{"formula": "B6PN5", "sg": "P31m, No. 157", "xc": "DFT-PBEsol", "mean electron effective mass [electron masses]": 0.40}
{"formula": "AlZr2NbO8", "sg": "I-4", "xc": "DFT-r2SCAN", "volume [Å³ per atom]": 10.7}
{"formula": "AlGa3P4", "sg": "P-43m, No. 215", "xc": "PET-OMAD-S+D3(BJ) (machine-learned potential)", "bulk modulus [GPa]": 85}
{"formula": "argutite (germanium oxide)", "case": "(001) surface plane, 4.3 Å film", "xc": "DFT-PBE", "remark": "doubtful: it includes the strain energy of another functional's geometry", "surface energy [J/m²]": 2.12}
{"formula": "Cs3Cu2AuZr3N6", "sg": "C222, No. 21", "xc": "DFT-PBE", "remark": "doubtful: the cell and its end members may not have kept one structure", "energy of mixing from CsCuZrN2 and CsAuZrN2 in the P-4m2 structure [meV/atom]": -5.883}
{"formula": "orthorhombic zinc monoantimonide(001)", "sg": "Pbca, No. 61", "case": "8.1 Å film", "experiment": "bulk ZnSb (Pbca): band gap = 0.56 eV (298 K, from conductivity slope or optical absorption edge, not stated which)", "xc": "HSE06@PBE", "calculated band gap [eV]": 1.04}
{"formula": "indium(III) arsenide(110)", "case": "17.2 Å film", "experiment": "surface energy = 0.43 J/m² (single crystal, (110) face, indentation)", "xc": "LAK", "remark": "doubtful: it includes the strain energy of another functional's geometry", "surface energy [J/m²]": 0.58}
{"formula": "inverse spinel magnesium gallium oxide", "sg": "Imma, No. 74", "case": "neutral oxygen-site vacancy (next to 3 Ga and 1 Mg), 28-atom cell, from the pure elements", "xc": "DFT-PBE", "remark": "doubtful: it includes the strain energy of another functional's geometry", "formation energy [eV]": 4.66}
{"formula": "Ta2WSi6(001)", "sg": "C222, No. 21", "case": "13.0 Å film", "xc": "DFT-PBEsol", "density of states within about 0.2 eV of the Fermi level [states/eV per atom]": 0.597}
{"formula": "WC-type molybdenum monocarbide(11-20)", "case": "8.7 Å film", "experiment": "MoC (phase not stated): work function = 3.8 eV", "xc": "DFT-r2SCAN", "work function [eV]": 4.28}
{"formula": "ZrNbMo4S12", "sg": "Cm, No. 8", "xc": "rev-vdW-DF2", "remark": "doubtful: it includes the strain energy of another functional's geometry", "formation energy [eV per atom]": -1.10}
{"formula": "Al3P2As", "sg": "P3m1, No. 156", "case": "neutral copper interstitial defect, 24-atom cell", "xc": "DFT-PBEsol", "remark": "doubtful", "net spin moment of the cell [μB]": 0.002, "largest spin moment on one atom [μB]": 0.000}
{"formula": "AuSbTe2", "sg": "R3m, No. 160", "case": "gold-site lead, 1 in 7", "xc": "PET-OMat-S (machine-learned potential)", "remark": "doubtful: it includes the strain energy of another functional's geometry", "substitution energy [eV]": 0.00}
{"formula": "monoclinic zirconium oxide(001)", "sg": "P21/c, No. 14", "case": "8.0 Å film", "experiment": "ZrO2 (phase not stated): electron affinity = 2.5 eV", "xc": "DFT-PBEsol", "electron affinity [eV]": 3.28}
{"formula": "CoAlO3(10-11)", "sg": "R-3, No. 148", "case": "7.9 Å film", "xc": "DFT-PBEsol", "mean distance to the nearest neighbour [Å]": 1.816, "distance between the film's outermost nuclei [Å]": 7.582}
{"formula": "cubic potassium manganese trifluoride", "experiment": "longitudinal speed of sound = 5.581 km/s (perovskite, single crystal, 298 K, Hill average of single-crystal constants, ultrasonic pulse), transverse speed of sound = 3.014 km/s (perovskite, single crystal, 298 K, Hill average of single-crystal constants, ultrasonic pulse), Debye temperature = 408.7 K (perovskite, single crystal, 298 K, from elastic constants, from Hill average velocities, ultrasonic pulse)", "xc": "PET-OMat-S+D3(BJ) (machine-learned potential)", "longitudinal speed of sound in a polycrystal [km/s]": 5.615, "transverse speed of sound in a polycrystal [km/s]": 2.991, "elastic Debye temperature [K]": 401.7}
{"formula": "In3Al2P5(100)", "sg": "I-4m2, No. 119", "case": "6.1 Å film", "xc": "PET-OMAD-S (machine-learned potential)", "surface energy [J/m²]": 0.85}
{"formula": "carborundum", "sg": "P3m1, No. 156", "case": "carbon-site nitrogen (site 2 of 5), 1 in 20", "xc": "DFT (LDA)", "remark": "doubtful: it includes the strain energy of another functional's geometry", "substitution energy [eV]": -1.37}
{"formula": "GaAl2As3(100)", "sg": "Imm2, No. 44", "case": "12.1 Å film", "xc": "DFT-PBE", "ionization potential [eV]": 5.18}
{"formula": "SrLi4CTe(11-20)", "sg": "R3m, No. 160", "case": "6.4 Å film", "xc": "DFT-HSE06", "remark": "doubtful: the cells may differ in a second way, such as a distortion that only some of them made, so their differences needn't come from the stated change", "electron affinity [eV]": 2.62}
{"formula": "Ge5Si(11-20)", "sg": "P3m1, No. 156", "case": "8.1 Å film, hydrogen-capped", "xc": "HSE06@PBE", "electron affinity [eV]": 3.24}
{"formula": "Sr3Zn6As2PSb3", "sg": "P31m, No. 157", "xc": "DFT-PBEsol", "volume [Å³ per atom]": 23.8}
{"formula": "Ge7C", "sg": "P-43m, No. 215", "xc": "PET-OMat-S (machine-learned potential)", "longitudinal speed of sound in a polycrystal [km/s]": 4.895, "transverse speed of sound in a polycrystal [km/s]": 2.826, "elastic Debye temperature [K]": 341.3}
{"formula": "EuCo2As2", "sg": "I4/mmm", "experiment": "a = 3.967, c = 11.063 Å (295 K, laboratory powder XRD)", "xc": "DFT-PBEsol", "lattice constant a [Å]": 3.958, "lattice constant c [Å]": 10.21, "density [g/cm³]": 8.713, "mean distance to the nearest neighbour [Å]": 2.467, "shortest distance between two atoms [Å]": 2.304}